C8H10CuN8O6 (P-1): calculated and measured properties

Volume
- measured: 10.11 Å³/atom (193 K, diffraction)
- calculated, r2SCAN+rVV10: 9.68 Å³/atom